Simulation summary

* calcite-type AlBO3 (R-3c): AM05 calculated largest gap near E_F 5.798 eV, calculated E_gap (HOMO-LUMO) 5.798 eV
* Ti7Nb3Si6 (P-62m), Hf substituting for Ti (15-fold site), 1 in 14: r²SCAN average DOS within approximately ±0.4 eV of the Fermi level 0.736 states/eV per atom
* TiZr2HfSe8 (P2/m), two-dimensional (2D) nanosheet, 2-layer: rev-vdW-DF2 average DOS within approximately ±0.2 eV of the Fermi level 0.123 states/eV per atom
* boron nitride (P-6m2), two-dimensional (2D) nanosheet, 3-layer: rVV10 calculated smallest direct gap 4.554 eV; vs observed: BN (hexagonal (layered), P63/mmc): smallest direct gap 6.42 eV (film, 300 K, photocurrent excitation spectroscopy)
* HfZrTi2Se8 (Pmm2), Al substituting for Ti (site 1 of 2), 1 in 4: GGA-PBEsol (remark: doubtful) ΔE_sub 1.44 eV
* GeSiO4 (P21/c), (001) surface, 7.1 Å film: HSEsol VBM depth below vacuum 8.54 eV
* 3C-aluminum nitride: r2SCAN+rVV10 atomic volume 10.4 A^3/atom; vs observed: AlN (P63mc): volume 10.43 Å³/atom (diffraction)
* Sb2STe2, sheet: r²SCAN VBM depth below vacuum 5.45 eV
* ordered Ga0.5Al0.5P (R3m): GGA-PBE E_f -0.52 eV per atom
* ScIn2N3 (Cmc21): PET-OMat-S+D3(BJ) (machine-learned potential) bulk modulus K 130 GPa
* Ni2CoSi6 (Immm): DFT-LDA atomic volume 12.4 A^3/atom
* β-molybdenum disilicide (P6_222): PET-OMat-S (machine-learned potential) E_f -0.45 eV per atom; vs observed: MoSi2 (I4/mmm): formation enthalpy -31.48 kcal/mol (298 K)
* Mg3HgS2Te2 (P1): HSEsol calculated energy gap 1.52 eV
* AlYGe (Cmcm), (010)-oriented surface, 20.6 Å slab: GGA-PBE (remark: doubtful) average DOS within approximately ±0.2 eV of the Fermi level 0.354 states/eV per atom
* 4H-tin(IV) sulfide: DFT-LDA calculated energy gap 0.90 eV; vs observed: band gap 2.22 eV (4-layer polytype, optical absorption)
* stannic oxide (I-42d), (110)-oriented surface, 10.3 Å slab: PBE+D3(BJ) calculated smallest direct gap 1.712 eV; vs observed: bulk SnO2 (rutile, P42/mnm): band gap 3.7 eV (0 K)